First-principles data

[a Pourbaix diagram (r²SCAN, with tabulated energies of ions and oxides)] Au7Rb3 in Cmmm, pH: 7: aqueous decomposition free energy ΔG_pbx at 1.23 V and pH 7 = 0.92 eV atom⁻¹, mole fraction of constituent elements other than O and H leached or evolved as gas at 1.23 V, pH 7 = 30 %, V(O-containing solid products)/V(parent) at pH 7, E = 1.23 V = 0.0
[a Pourbaix diagram (r²SCAN, with tabulated energies of ions and oxides)] Ir3Zr3Hf2N in P63/mcm, pH: 7: aqueous decomposition free energy ΔG_pbx at 1.23 V and pH 7 = 5.75 eV atom⁻¹, mole fraction of constituent elements other than O and H leached or evolved as gas at 1.23 V, pH 7 = 11 %, V(O-containing solid products)/V(parent) at pH 7, E = 1.23 V = 1.8
[a Pourbaix diagram (r²SCAN, with tabulated energies of ions and oxides)] Rh5NiVHf in P4/mmm, pH: 7: aqueous decomposition free energy ΔG_pbx at 1.23 V and pH 7 = 3.48 eV atom⁻¹, mole fraction of constituent elements other than O and H leached or evolved as gas at 1.23 V, pH 7 = 25 %, V(O-containing solid products)/V(parent) at pH 7, E = 1.23 V = 1.7
[a Pourbaix diagram (r²SCAN, with tabulated energies of ions and oxides)] CaSO4 in I222, pH: 7: aqueous decomposition free energy ΔG_pbx at 1.23 V and pH 7 = 0.09 eV atom⁻¹, mole fraction of constituent elements other than O and H leached or evolved as gas at 1.23 V, pH 7 = 100 %, V(O-containing solid products)/V(parent) at pH 7, E = 1.23 V = 0.0
[a Pourbaix diagram (r²SCAN+rVV10, with tabulated energies of ions and oxides)] V2O5 in C2/c, pH: 7: aqueous decomposition free energy ΔG_pbx at 1.23 V and pH 7 = 0.10 eV atom⁻¹, mole fraction of constituent elements other than O and H leached or evolved as gas at 1.23 V, pH 7 = 100 %, V(O-containing solid products)/V(parent) at pH 7, E = 1.23 V = 0.0
[a Pourbaix diagram (r²SCAN, with tabulated energies of ions and oxides)] zinc-blende SiC, pH: 7: aqueous decomposition free energy ΔG_pbx at 1.23 V and pH 7 = 6.40 eV atom⁻¹, mole fraction of constituent elements other than O and H leached or evolved as gas at 1.23 V, pH 7 = 100 %, V(O-containing solid products)/V(parent) at pH 7, E = 1.23 V = 0.0
[a Pourbaix diagram (r²SCAN, with tabulated energies of ions and oxides)] Co2CaB2 in I4/mmm, pH: 7: aqueous decomposition free energy ΔG_pbx at 1.23 V and pH 7 = 4.99 eV atom⁻¹, mole fraction of constituent elements other than O and H leached or evolved as gas at 1.23 V, pH 7 = 60 %, V(O-containing solid products)/V(parent) at pH 7, E = 1.23 V = 1.0
[a Pourbaix diagram (r²SCAN, with tabulated energies of ions and oxides)] PaLa2KO6 in P-3m1, pH: 7: aqueous decomposition free energy ΔG_pbx at 1.23 V and pH 7 = 0.31 eV atom⁻¹, mole fraction of constituent elements other than O and H leached or evolved as gas at 1.23 V, pH 7 = 50 %, V(O-containing solid products)/V(parent) at pH 7, E = 1.23 V = 0.5
[a Pourbaix diagram (r²SCAN, with tabulated energies of ions and oxides)] WNbB2 in Amm2, pH: 7: aqueous decomposition free energy ΔG_pbx at 1.23 V and pH 7 = 7.06 eV atom⁻¹, mole fraction of constituent elements other than O and H leached or evolved as gas at 1.23 V, pH 7 = 75 %, V(O-containing solid products)/V(parent) at pH 7, E = 1.23 V = 1.0
[a Pourbaix diagram (r²SCAN+rVV10, with tabulated energies of ions and oxides)] Bi2Pt2Li3 in P-4m2, pH: 7: aqueous decomposition free energy ΔG_pbx at 1.23 V and pH 7 = 2.46 eV atom⁻¹, mole fraction of constituent elements other than O and H leached or evolved as gas at 1.23 V, pH 7 = 43 %, V(O-containing solid products)/V(parent) at pH 7, E = 1.23 V = 1.1
[a Pourbaix diagram (r²SCAN+rVV10, with tabulated energies of ions and oxides)] Ag2K3Cl5 in Imm2, pH: 7: aqueous decomposition free energy ΔG_pbx at 1.23 V and pH 7 = 0.32 eV atom⁻¹, mole fraction of constituent elements other than O and H leached or evolved as gas at 1.23 V, pH 7 = 100 %, V(O-containing solid products)/V(parent) at pH 7, E = 1.23 V = 0.0
[a Pourbaix diagram (r²SCAN, with tabulated energies of ions and oxides)] CdAgLa in P-62m, pH: 7: aqueous decomposition free energy ΔG_pbx at 1.23 V and pH 7 = 4.00 eV atom⁻¹, mole fraction of constituent elements other than O and H leached or evolved as gas at 1.23 V, pH 7 = 100 %, V(O-containing solid products)/V(parent) at pH 7, E = 1.23 V = 0.0